crystal, symmetry, functional, compression modulus [GPa], experiment
ZrTiO2S2, Cmmm, MACE-MPA-0 (machine-learned potential), 105, -
rutile GeO2, No. 136, DFT (PBE), 202, "bulk modulus 265 GPa (rutile type, K' fixed at 4, high-pressure X-ray diffraction)"
rock-salt ZnSe, -, DFT (PBEsol), 83, "ZnSe (zincblende, F-43m): bulk modulus 62 GPa (ultrasonic)"
GaIn2AsSb2, No. 156, optB88-vdW, 41, -
Sn2Ru2Th, No. 139, DFT (PBEsol), 141, -
GeSiO4, No. 65, DFT (r2SCAN), 283, -
WVSc, No. 74, PET-OMat-S (machine-learned potential), 123, -
Al3Ga3P5Sb, No. 156, GFN1-xTB (tight binding), 69, -
GePbC2, P-6m2, rev-vdW-DF2, 60, -
Pb3Si3N8, No. 166, PET-MAD-S 1.6 (machine-learned potential), 194, -
LaAs, F-43m, DFT (LDA), 48, LaAs (Fm-3m): bulk modulus 92 GPa
PtTl2, I4/mcm, DFT (LDA), 95, -
Li2HSeCl, Imma, MACE-MPA-0 (machine-learned potential), 14, -
Sn2GeSi, No. 156, PET-MAD-S 1.6 (machine-learned potential), 55, -
zinc-blende InAs, -, GFN1-xTB (tight binding), 52, bulk modulus 57.9 GPa (from measured elastic constants)
Ir3Pt2CoFe2, No. 25, PET-OMat-S (machine-learned potential), 87, -